DFT results

When ordered Ge₀.₂₅Si₀.₇₅ in P2₁/m is calculated with RPBE (remark: doubtful: it includes the strain energy of another functional's geometry), the formation enthalpy is 0.03 eV atom⁻¹.
We ran MACE-MPA-0+D3(BJ) (machine-learned potential) on Ti₂SnSr₃O₉ in Cmmm and found that its formation enthalpy is -3.08 eV atom⁻¹.
We ran DFT (PBEsol) on Ba3Zr2SnO9 in Cmmm and found that its formation enthalpy is -3.22 eV atom⁻¹.
We ran r2SCAN meta-GGA on ordered In₀.₇₅Ga₀.₂₅Te in P1̄ (remark: doubtful: it includes the strain energy of another functional's geometry) and found that its formation enthalpy is -0.34 eV atom⁻¹.
We ran DFT (PBE) on a 2D form of Zr₂W₂S₆TeSe (remark: doubtful: it includes the strain energy of another functional's geometry) and found that its formation enthalpy is -0.91 eV atom⁻¹.
We ran DFT-LDA on a 2D form of 3R-MoSSe in R3m (1 monolayer) and found that its formation enthalpy is -0.83 eV atom⁻¹.
We ran DFT (PBEsol) on TaAg₃Se₄ in P4̄3m and found that its formation enthalpy is -0.37 eV atom⁻¹.
When LuScSiGeO7 in P1 is calculated with MACE-MPA-0 (machine-learned potential), the formation enthalpy is -3.08 eV atom⁻¹.
When ordered Sn₀.₅Si₀.₅O₂ in Cmmm is calculated with r2SCAN meta-GGA, the formation enthalpy is -2.23 eV atom⁻¹.
When Al₂ScGaB₂N₆ in Cm is calculated with PET-OMAD-S+D3(BJ) (machine-learned potential), the formation enthalpy is -1.14 eV atom⁻¹.
We ran DFT (PBE) on CuCo₂Ta in P3m1 (remark: doubtful: it includes the strain energy of another functional's geometry) and found that its formation enthalpy is 0.27 eV atom⁻¹.
In experiments on Cu2GeS3 (Cc), the formation enthalpy is -213.7 kJ/mol, or -0.3691 eV/atom (298 K, EMF with Cu4RbCl3I2 solid electrolyte). We ran DFT (PBEsol) on monoclinic Cu2GeS3 in Cc and found that its formation enthalpy is -0.37 eV atom⁻¹.